Computed values

| Crystal | Space group | Case | Functional | Result | experimental value |
|---|---|---|---|---|---|
| Ag2CuNbTe4 | P-42m | - | PET-OMAD-S (machine-learned potential) | ΔE_f -0.19 eV atom⁻¹ | - |
| B1 MgO | - | +0.8% [110] uniaxial strain | DFT-PBEsol | cell volume per atom 9.4 Å3/atom | unstrained MgO (Fm-3m): volume 9.34 Å³/atom (diffraction) |